Crystal  Symmetry  System  experimental value  Theory  Remark  Volume [Å³ per atom]
Sc2Ni9Ga  P4/mmm  -1.2% biaxial strain in the (001) plane  -  LDA  doubtful  11.3
Pt3O4  Pm-3n  -0.5% uniaxial strain along [001]  -  r²SCAN  -  12.6
Mg3CdWO6  R3m  -  -  GGA-PBEsol  -  12.6
Cs2PbF2Cl4  I4/mmm  -  -  PET-MAD-S 1.6 (machine-learned potential)  -  29.9
Lu2Mo2C3  C2/m  -  -  SevenNet-l3i5 (machine-learned potential)  -  14.2
Ti2Co3Si  P63/mmc  -  -  MACE-MPA-0 (machine-learned potential)  -  12.3
TiTaMoCo  Imm2  -  -  SOGGA11  -  15.5
Cu4LiAl  C2/m  -1% uniaxial strain along [001]  -  HISS  doubtful: it relaxed to a cell whose proportions differ from the given one's by over 8%  12.5
Sn2Si4GeC  Pm  at 1.5 GPa  -  PET-OMat-S (machine-learned potential)  -  20.9
PtPdLiGa  P4mm  -  -  LDA  -  13.1
Zr5NbC5  C2/m  -0.75% uniaxial strain along [001]  -  GGA-PBEsol  -  13.4
rocksalt YN  -  -  volume 14.65 Å³/atom (diffraction)  SevenNet-l3i5 (machine-learned potential)  -  14.9
ScGa2AlN4  Pm  -  -  PET-OMat-S (machine-learned potential)  -  12.2
Ca2IrNi3P4  P-4m2  at 4 GPa  -  PET-OMat-S (machine-learned potential)  -  14.5
Ca2ScAgS4  P2/m  +1.2% uniaxial strain along [100]  -  GGA-PBEsol  -  20.4
Sc3AuGa3Ge2  P-62m  -  -  vdW-DF-cx  -  18.1
C10H3Br2Cl2IN2  P1  at 2 GPa  C10H3Br2Cl2IN2 (P1) at ambient pressure: volume 16.71 Å³/atom (110 K, diffraction)  rVV10  -  14.5
Ca8Pd  Fm-3m  -  -  HISS  -  41.2
CsMg4PAs2  P4/mmm  -  -  OFR2  -  25.5
SnGeBi4Te8  Cm  +1.5% uniaxial strain along [010]  -  rev-vdW-DF2  -  33.6
V6IrCo  I4/mmm  -  -  MACE-MPA-0 (machine-learned potential)  -  13.2
Fe5Pb  P4/mmm  spins alternating (110) planes  -  GGA-PBEsol  -  13.1
FeAl  R-3m  -  FeAl (Pm-3m): volume 12.32 Å³/atom (diffraction)  MACE-MPA-0 (machine-learned potential)  not the ground state  12.7
GeC  R3m  -  -  r²SCAN  -  11.9